When tetragonal CuIn2Se4 (I-4, No. 82) is calculated with r²SCAN+rVV10, the atomic volume is 25.8 Å3/atom. We ran r2SCAN on CaSnAs (P4/nmm) and found that its D_calc is 4.99 g/cc, its energy above the convex hull of competing phases is 226 meV per atom, its E_coh is 3.37 eV atom⁻¹ and its N(EF) is 0.42 per eV per atom. When BaICl (Pnma) is calculated with r²SCAN+rVV10, the wavenumber of the softest optical phonon is 52 cm-1, the highest phonon frequency at Γ with the non-analytical term correction is 198 cm-1 and the total bandwidth of hyperbolic dispersion is 67 cm-1. We ran HSE06 on triclinic AlVO4 (P-1, No. 2) and found that its calculated band gap Eg is 4.72 eV. When tetragonal LaCoSi3 (I4mm, No. 107) is calculated with phonons alone in PBEsol, at 300 K, the electronic mean free path ℓ at T = 300 K is 7.2 nm. When RbSr(CO3)F (P-6m2) is calculated with PBE, the atomic volume is 17.2 Å3/atom. Measurements on RbSr(CO3)F (P-6m2) find a volume of 16.65 Å³/atom (293 K, diffraction). When tetragonal ZrMoSb (I4/mmm, No. 139) is calculated with r²SCAN, from the optical spectrum, the intraband plasma frequency is 2.44 eV. We ran PBEsol on tetragonal Pt5HgAs (P4/mmm, No. 123) and found that its phonon-limited electrical resistivity at 300 K in the lowest-resistivity direction is 14.70 μΩ-cm, its electrical resistivity anisotropy ratio (max/min) is 1.08, its ρph(77 K) from Ziman's resistivity formula is 3.13 μΩ-cm, its temperature coefficient of the phonon-limited resistivity at 300 K is 0.35 % per K, its Drude scattering time τ at 300 K is 15.6 fs and its plasma frequency (PBEsol) is 4.56 eV. When tetragonal Li2PbGeS4 (P4122, No. 91) is calculated with r²SCAN, of the electrons alone, at long wavelengths, the refractive index (RI) is 3.449 and the birefringence is 0.649. We ran PBEsol on orthorhombic Nb2Cd (Fmmm, No. 69) and found that its phonon-limited electrical resistivity at 300 K in the lowest-resistivity direction is 17.29 μΩ-cm, its electrical resistivity anisotropy ratio (max/min) is 1.48, its ρph(77 K) from Ziman's resistivity formula is 3.28 μΩ-cm, its temperature coefficient of the phonon-limited resistivity at 300 K is 0.36 % per K, its Drude scattering time τ at 300 K is 6.9 fs and its plasma frequency (PBEsol) is 5.78 eV. We ran r2SCAN on tetragonal Ca2ZnGe2 (P4/mbm, No. 127) and found that its magnetization M is 0.06 μ_B/atom. When cubic Pd2NbIn (Fm-3m, No. 225) is calculated with r2SCAN, the atomic volume is 16.9 Å3/atom. We ran r²SCAN, quasi-harmonic to first order on tetragonal LaB2C2 (P4/mbm, No. 127) and found that its average linear CTE at 300 K (r2SCAN) is 5.2 ppm/°C, its linear thermal expansivity α averaged from 300 K to 1000 K using the r2SCAN meta-GGA is 6.5 ppm/°C, its thermodynamic Gruneisen parameter γth at T = 300 K from the r2SCAN meta-GGA is 1.13, its linear thermal expansion coefficient along the a axis at 300 K (r2SCAN) is 1.2 ppm/°C, its αb (300 K, r2SCAN) is 1.2 ppm/°C and its r²SCAN linear thermal expansion coefficient αc at 300 K is 13.0 ppm/°C. We ran HSE06 on orthorhombic Rb2AuSb (Cmcm, No. 63) and found that its calculated band gap Eg is 1.67 eV. When tetragonal (NO)(BrF4) (I4cm, No. 108) is calculated with HISS, the band gap calculated with HISS is 4.32 eV and the calculated HISS minimum direct gap minus fundamental gap is 0.00 eV. When monoclinic TlAlF4 (C2/c, No. 15) is calculated with r2SCAN, the high-frequency dielectric constant ε∞ (r2SCAN) is 2.69. When hexagonal Ti4PbC2Bi (P-6m2, No. 187) is calculated with r2SCAN, the formation energy per atom is -0.64 eV atom⁻¹. We ran r2SCAN on tetragonal ThAsSe (P4/nmm, No. 129) and found that its width of the energy window where the principal components of Re ε differ in sign is 1.10 eV, its chroma C* is 10, its L* colour parameter is 58, its a* is 3, its CIE b* is -9 and its lowest plasma energy ħω_p over all polarisations is 1.15 eV. When monoclinic Cs2TeSeS (Cm, No. 8) is calculated with r²SCAN+rVV10, the formation energy per atom is -1.01 eV atom⁻¹. When triclinic BaI4 (P-1, No. 2) is calculated with r²SCAN+rVV10, the atomic volume is 43.2 Å3/atom. We ran anisotropic Eliashberg theory in PBEsol on L12 Pd3Au (Pm-3m, No. 221) and found that its critical temperature within the anisotropic Migdal–Eliashberg formalism is 0.0 K. When tetragonal TlAlS2 (I-4m2, No. 119) is calculated with r²SCAN+rVV10, the D_calc is 5.39 g/cc, the energy above the convex hull of competing phases is 59 meV per atom and the E_coh is 4.05 eV atom⁻¹. We ran G0W0@r²SCAN on β-SeO2 (Pmc21) and found that its calculated smallest vertical QP gap minus fundamental QP gap (G₀W₀ without e–h interaction) is 0.25 eV. We ran Boltzmann equation in PET-MAD, on a structure that the potential relaxed and DFT didn't on CsInMo2O8 (R-3) (temperature: 300) and found that its coherence (tunnelling) conductivity normalised to total κL at 300 K (BTE, MLIP force constants) is 24 %, its four-phonon scattering fraction for heat-carrying phonons at 300 K (BTE, MLIP) is 20 % and its Λ50 at 300 K (phonon BTE, MLIP) is 5.4 nm.